Calculated properties

Task: estimate the a learned potential, harmonic, on a structure that the potential relaxed and DFT didn't result for bismuth(III) oxide (#186).
Answer: lowest Γ-point optical phonon frequency from a machine-learned potential (negative if imaginary) -87 cm-1, highest zone-centre mode wavenumber from an ML force field neglecting LO/TO splitting 552 cm-1, lowest phonon frequency at cell-doubling wavevectors from a machine-learning potential (negative if imaginary) -77 cm-1, wavenumber of the largest imaginary mode from a machine-learned force field (written as negative, 0 if absent) -87 cm-1 and highest phonon frequency from a machine-learned interatomic potential 615 cm-1

In the lab, HfO2 (P21/c) shows a highest zone-centre phonon of 773 cm⁻¹ (Raman scattering).
Q: What does PET-MAD, harmonic, on a structure that the potential relaxed and DFT didn't give for hafnia (#11)?
A: The lowest Γ-point optical phonon frequency from a machine-learned potential (negative if imaginary) is 122 cm-1, the highest zone-centre mode wavenumber from an ML force field neglecting LO/TO splitting is 663 cm-1, the lowest phonon frequency at cell-doubling wavevectors from a machine-learning potential (negative if imaginary) is 53 cm-1, the wavenumber of the largest imaginary mode from a machine-learned force field (written as negative, 0 if absent) is 0 cm-1, the highest phonon frequency from a machine-learned interatomic potential is 742 cm-1 and the MLIP-predicted mean phonon wavenumber is 374 cm-1.

Q: What does PET-MAD, harmonic, on a structure that the potential relaxed and DFT didn't give for CuPdTe3 (#164)?
A: The lowest Γ-point optical phonon frequency from a machine-learned potential (negative if imaginary) is 28 cm-1, the highest zone-centre mode wavenumber from an ML force field neglecting LO/TO splitting is 198 cm-1, the lowest phonon frequency at cell-doubling wavevectors from a machine-learning potential (negative if imaginary) is 14 cm-1, the wavenumber of the largest imaginary mode from a machine-learned force field (written as negative, 0 if absent) is 0 cm-1, the highest phonon frequency from a machine-learned interatomic potential is 207 cm-1 and the MLIP-predicted mean phonon wavenumber is 121 cm-1.

Q: What does PET-MAD, harmonic, on a structure that the potential relaxed and DFT didn't give for YGa3N4 (#36)?
A: The lowest Γ-point optical phonon frequency from a machine-learned potential (negative if imaginary) is 23 cm-1, the highest zone-centre mode wavenumber from an ML force field neglecting LO/TO splitting is 776 cm-1, the lowest phonon frequency at cell-doubling wavevectors from a machine-learning potential (negative if imaginary) is 11 cm-1, the wavenumber of the largest imaginary mode from a machine-learned force field (written as negative, 0 if absent) is 0 cm-1, the highest phonon frequency from a machine-learned interatomic potential is 776 cm-1 and the MLIP-predicted mean phonon wavenumber is 380 cm-1.

Q: What does PET-MAD, harmonic, on a structure that the potential relaxed and DFT didn't give for GaTiAsO6 (#14)?
A: The lowest Γ-point optical phonon frequency from a machine-learned potential (negative if imaginary) is 83 cm-1, the highest zone-centre mode wavenumber from an ML force field neglecting LO/TO splitting is 843 cm-1, the lowest phonon frequency at cell-doubling wavevectors from a machine-learning potential (negative if imaginary) is 58 cm-1, the wavenumber of the largest imaginary mode from a machine-learned force field (written as negative, 0 if absent) is 0 cm-1, the highest phonon frequency from a machine-learned interatomic potential is 843 cm-1 and the MLIP-predicted mean phonon wavenumber is 415 cm-1.

Task: estimate the PET-MAD, harmonic, on a structure that the potential relaxed and DFT didn't result for Pt3Zn5Sn2 (P63/mmc).
Answer: lowest Γ-point optical phonon frequency from a machine-learned potential (negative if imaginary) 15 cm-1, highest zone-centre mode wavenumber from an ML force field neglecting LO/TO splitting 216 cm-1, lowest phonon frequency at cell-doubling wavevectors from a machine-learning potential (negative if imaginary) 10 cm-1, wavenumber of the largest imaginary mode from a machine-learned force field (written as negative, 0 if absent) 0 cm-1, highest phonon frequency from a machine-learned interatomic potential 230 cm-1 and MLIP-predicted mean phonon wavenumber 124 cm-1

Task: estimate the PET-MAD, harmonic, on a structure that the potential relaxed and DFT didn't result for Cu4MoO5 (I-4).
Answer: lowest Γ-point optical phonon frequency from a machine-learned potential (negative if imaginary) 66 cm-1, highest zone-centre mode wavenumber from an ML force field neglecting LO/TO splitting 863 cm-1, lowest phonon frequency at cell-doubling wavevectors from a machine-learning potential (negative if imaginary) 17 cm-1, wavenumber of the largest imaginary mode from a machine-learned force field (written as negative, 0 if absent) 0 cm-1, highest phonon frequency from a machine-learned interatomic potential 863 cm-1 and MLIP-predicted mean phonon wavenumber 301 cm-1

Task: estimate the PET-MAD, harmonic, on a structure that the potential relaxed and DFT didn't result for LaHfO2(AsO4) (#2).
Answer: lowest Γ-point optical phonon frequency from a machine-learned potential (negative if imaginary) 25 cm-1, highest zone-centre mode wavenumber from an ML force field neglecting LO/TO splitting 835 cm-1, lowest phonon frequency at cell-doubling wavevectors from a machine-learning potential (negative if imaginary) 12 cm-1, wavenumber of the largest imaginary mode from a machine-learned force field (written as negative, 0 if absent) 0 cm-1, highest phonon frequency from a machine-learned interatomic potential 871 cm-1 and MLIP-predicted mean phonon wavenumber 366 cm-1